We ran DFT (PBE) on SrMg2N2 in P-3m1, #164 (-1.2% biaxial strain in the (0001) plane) (remark: without LO-TO splitting) and found that its top zone-centre optical mode is 482 cm-1.

We ran DFT (PBEsol) on SnSiO4 in P321, #150 and found that its mh* (harmonic average over directions) is 1.526 mₑ.

When vacancy-ordered double perovskite Rb2SnCl6 (+3% uniaxial strain along [110]) is calculated with AM05, the calculated band-gap energy is 2.29 eV. Experiment gives unstrained Rb2SnCl6 (Fm-3m) an optical gap of 4.42 eV (powder, diffuse reflectance).

We ran GFN1-xTB (tight binding) on NbMoSe2S2 in P-6m2 and found that its Fermi-level density of states is 0.860 states/eV per atom, its GH is 15.44 GPa, its Hill-averaged Young's modulus is 41.85 GPa, its C11 is 99.08 GPa, its C12 is 39.08 GPa and its C13 is 14.09 GPa.

We ran DFT-LDA on Ag3In4Sn in Pm, #6 (+2% uniaxial strain along [001]) and found that its V/N is 21.8 Å3/atom.

When NiCu4 in C2/m, #12 is calculated with DFT (r2SCAN), the calculated band-gap energy is 0.00 eV. When Cu0.8Ni0.2 (alloy) is measured, the band gap is 0 eV (metallic, no gap).

When CsRb2Ni2F9 in P6_3/mmc, #194 is calculated with PBE+U, the total magnetic moment per atom is 0.43 Bohr magnetons per atom.

We ran PBE0 on BaTiO3 in Amm2, #38 (-2.4% biaxial strain in the (001) plane, other dimensions held) and found that its calculated lowest direct band-gap energy E_dir is 4.367 eV. When unstrained BaTiO3 (tetragonal, P4mm) is measured, the smallest direct gap is 3.13 eV (single crystal, 298 K, from k^2 extrapolation, optical absorption edge).